Computed values

GaAl2As3 [Immm] by SevenNet-0 (machine-learned potential) -> cell volume per atom 18.8 Å^3/atom
GaAlAsBi [R3m] by PBE+D3(BJ) -> cell volume per atom 27.7 Å^3/atom
CoAu [P4/mmm] by RPBE -> cell volume per atom 15.2 Å^3/atom
Mo6C5 [C2/m] by SevenNet-l3i5 (machine-learned potential) -> cell volume per atom 11.3 Å^3/atom
Bi4S3Te3 [C2/m] by MACE-MPA-0+D3(BJ) (machine-learned potential) -> cell volume per atom 31.0 Å^3/atom
Ti2CN [R-3m] by DFT-LDA -> cell volume per atom 9.4 Å^3/atom
GeSi2 [P3m1] by PET-OMat-S (machine-learned potential) -> cell volume per atom 21.4 Å^3/atom
GaInO3 [R3c] by DFT (PBEsol) -> cell volume per atom 11.1 Å^3/atom [observed: GaInO3 (P63/mmc): volume = 11.42 Å³/atom (diffraction)]
TaSiC2 [P63mc] by MACE-MPA-0 (machine-learned potential) -> cell volume per atom 12.5 Å^3/atom
Ta3NbN4O4 [Cm] by DFT (PBEsol) -> cell volume per atom 13.4 Å^3/atom
tantalum phosphide (TaP) [I41md] by DFT-LDA -> cell volume per atom 15.2 Å^3/atom
PbZnTe2 [P63mc] by PET-OMat-S+D3(BJ) (machine-learned potential) -> cell volume per atom 34.1 Å^3/atom
B2PN [P-4m2] by DFT (PBE) -> cell volume per atom 8.8 Å^3/atom
TaMoN2 [P-3m1] by SevenNet-l3i5 (machine-learned potential) -> cell volume per atom 10.9 Å^3/atom
rock-salt vanadium carbide by SevenNet-0 (machine-learned potential) -> cell volume per atom 9.0 Å^3/atom [observed: volume = 9.14 Å³/atom (diffraction)]
TiGe [P63/mmc] by DFT (PBE) -> cell volume per atom 21.7 Å^3/atom
ordered Bi2Se2.5Te0.5 [C2/m] by PBE+D3(BJ) -> cell volume per atom 29.0 Å^3/atom
Ta2NbWCo12 [I4/mmm] by DFT (PBEsol) -> cell volume per atom 11.4 Å^3/atom
ordered Li3Sb0.5As0.5 [Amm2] by r2SCAN meta-GGA -> cell volume per atom 17.9 Å^3/atom
LaAlSe3 [R3c] by DFT (PBE) -> cell volume per atom 32.2 Å^3/atom
WMoGe2Si2 [C2/m] by PET-OMat-S (machine-learned potential) -> cell volume per atom 14.5 Å^3/atom
ScInAlGaO6 [R3] by MACE-MPA-0 (machine-learned potential) -> cell volume per atom 10.9 Å^3/atom
LaNi2Si [R-3m] by MACE-MPA-0 (machine-learned potential) -> cell volume per atom 17.6 Å^3/atom [observed: volume = 17.63 Å³/atom (293 K, diffraction)]
Cd3Se2Te [P63mc] by bond-order (force field) -> cell volume per atom 29.6 Å^3/atom
Ti4Co4Sb3As [P-43m] by DFT (PBE) -> cell volume per atom 16.5 Å^3/atom
In2NP [Pmn21] by DFT (PBEsol) -> cell volume per atom 19.8 Å^3/atom
ZrTaC2 [P4/mmm] by DFT (PBEsol) -> cell volume per atom 11.7 Å^3/atom
Lu2TaNbO8 [Immm] by DFT (PBEsol) -> cell volume per atom 12.7 Å^3/atom
ordered CuI0.75Cl0.25 [P-43m] by GFN1-xTB (tight binding) -> cell volume per atom 27.4 Å^3/atom
MoReSe4 [Cm] by PBE+D3(BJ) -> cell volume per atom 19.5 Å^3/atom
SnSi2GeO8 [P1] by rigid-ion Morse (force field) -> cell volume per atom 16.7 Å^3/atom
ordered Al0.25In0.75Se [P1] by PET-MAD-S 1.6+D3(BJ) (machine-learned potential) -> cell volume per atom 26.5 Å^3/atom